DFT results

| formula | symmetry | system | experiment | functional | cell volume per atom [A^3/atom] |
|---|---|---|---|---|---|
| Fe | I4/mmm | +2.4% equibiaxial strain in (001) | unstrained Fe (Im-3m): volume 11.64 Å³/atom (10 K, diffraction) | WC | 10.7 |